| Crystal | Space group | System | Functional | Remark | Result | experimental value |
|---|---|---|---|---|---|---|
| HfCo₂BSi | I4mm | - | PBEsol | doubtful: it relaxed to a cell whose proportions differ from the given one's by over 8% | volume per atom 11.4 Å3/atom | - |
| Ni₃Fe₅ | Cmmm | - | PET-OMat-S (machine-learned potential) | - | formation energy from the elements 0.00 eV atom⁻¹ | - |
| HfGeO₄ | I4₁/amd | gallium at the germanium position, 1/8 substitution | r2SCAN | - | lattice constant a 6.673 Å; unit-cell edge length c 6.288 Å; average bond length at the dopant site (4 nearest neighbors) 1.815 Å; relative variation of the volume per atom 0.535 % | - |
| Zr6B2CS3 | P-1 | neutral H interstitial, 36-atom cell | r2SCAN | - | maximum change in position of a host atom 0.067 Å | - |
| ordered Hf₀.₇₅Zr₀.₂₅S₁.₇₅Te₀.₂₅ | Pm | neutral zirconium antisite on the hafnium site (next to 4 S), 24 atoms per supercell | r²SCAN+D3(BJ) | - | average nearest-neighbor outward relaxation at the defect site 0.024 Å; maximum change in position of a host atom 0.028 Å | - |
| CaFePN | P4/nmm | - | HSE06 | - | volume per atom 13.2 Å3/atom | - |
| Zr₂CoGa₃ | P6₃/mmc | (101̄0) face, 13.5 Å thick layer | vdW-DF-cx | - | work function Φ 3.35 eV | - |
| YbNbO₄ | I4₁/amd | - | TPSS | - | volume per atom 14.1 Å3/atom | - |
| Co₈Pt₃ | C2/m | - | HSE06 | - | theoretical band gap Eg 0.00 eV | - |
| Ca₂Ir₃RhP₄ | C222 | arsenic at the phosphorus position (site 1 of 3), 1/12 substitution | r²SCAN+SOC | - | electronic DOS in a window of about ±0.4 eV centered on the Fermi energy 0.405 states/eV per atom | - |
| ordered Ga₀.₅Al₀.₅P₀.₈₇₅As₀.₁₂₅ | R3m | neutral aluminum antisite on the gallium site (site 3 of 4), 48-atom cell, chemical potentials of the pure elements | r²SCAN-L | doubtful: it includes the strain energy of another functional's geometry | defect formation energy -0.49 eV | - |
| ordered Ta₀.₇₅Nb₀.₂₅Mo | P4/mmm | titanium at the niobium position, 1/4 substitution | r2SCAN | - | electronic DOS in a window of about ±0.4 eV centered on the Fermi energy 0.783 states/eV per atom | - |
| SrAg₂AlSe₄ | I222 | (001) face, 11.7 Å thick layer | r2SCAN | - | average nearest-neighbor distance ⟨dNN⟩ 2.548 Å; vertical distance between the film's topmost and bottommost nuclei 10.53 Å; minimum atomic pair distance r_min 2.386 Å | - |
| alpha-CuInSe₂ | - | - | r²SCAN+D3(BJ) | - | theoretical E_LUMO − E_HOMO 0.073 eV | - |
| Pb₂AlTaO₆ | R3̄ | neutral vacant aluminum site, 40-atom cell, chemical potentials of the pure elements | PBEsol | - | defect formation energy 11.43 eV | - |
| stannite Cu₂HgGeTe₄ | I4̄2m | (100) face, 6.1 Å thick layer | PBEsol | - | EA 4.43 eV | - |
| ordered WS₁.₅Te₀.₅ | C2/m | - | r²SCAN-L | doubtful: it includes the strain energy of another functional's geometry | formation energy from the elements -0.67 eV atom⁻¹ | - |
| Ir5Cu2 | Immm | - | HSE06 | - | electronic DOS in a window of about ±0.4 eV centered on the Fermi energy 0.702 states/eV per atom | - |
| P₂S₃ | Pmn2₁ | two-dimensional crystal, layer count 2 | HSE12s | - | EA 3.32 eV | - |
| Sr₃SiO₅ | I4/mcm | potassium at the strontium position (8-fold site), 1/12 substitution | HSE06 | doubtful: it includes the strain energy of another functional's geometry | substitution energy E_sub 4.61 eV | - |
| LaRuCoB2 | I-4m2 | neutral La vacancy, 25-atom cell, from the pure elements | rSCAN | doubtful: it includes the strain energy of another functional's geometry | defect formation energy 4.00 eV | - |
| ordered Ca₅N₂Se₀.₅S₁.₅ | P1 | - | r2SCAN | - | volume per atom 20.9 Å3/atom | - |
| Y₆MnSn₂ | P6̄2m | - | optB88-vdW | - | theoretical band gap Eg 0.00 eV | - |
| Mg₇Ga₄ | P6̄m2 | silicon at the gallium position (11-fold site), 1/12 substitution | PET-OMat-S (machine-learned potential) | - | substitution energy E_sub 0.21 eV | - |
| ordered AgInS₀.₅Se₁.₅ | C2 | - | PET-OMat-S (machine-learned potential) | - | formation energy from the elements -0.43 eV atom⁻¹ | - |
| K2HSBr | P21/m | (010) surface, 12.0 Å film | mBEEF | - | theoretical band gap Eg 3.72 eV | - |
| Ti₃NiGe₂Si₂ | Pm | silver at the nickel position, 1/4 substitution | PBEsol | - | electronic DOS in a window of about ±0.4 eV centered on the Fermi energy 0.565 states/eV per atom | - |
| YAlSi2 | P-3m1 | (10-11) surface, 16.9 Å film | PBEsol | - | surface energy per unit area 1.51 J/m^2 | - |
| DyAgCu₃Au | Cm | - | SevenNet-l3i5 (machine-learned potential) | - | volume per atom 16.4 Å3/atom | - |
| ScNbO₄ | C2/m | cadmium at the scandium position, 1/6 substitution | HSE06 | - | theoretical largest energy gap near the Fermi level 3.501 eV; theoretical E_LUMO − E_HOMO 1.368 eV; net spin magnetization integrated over the cell 1 μB; largest single-site spin moment (m_max) 0.722 μB | undoped ScNbO4 (monoclinic wolframite-type, P2/c): band gap = 4.8 eV (powder, UV-vis diffuse reflectance) |
| CsNiC2N2Cl | I4/mmm | Cu substituting for Ni (next to 4 C), 1 in 4 | WC | - | largest single-site spin moment (m_max) 1.520 μB | - |
| PtSiS | Pca2₁ | (100) face, 8.6 Å thick layer | PET-OMAD-S (machine-learned potential) | - | surface energy per unit area 1.32 J/m^2 | - |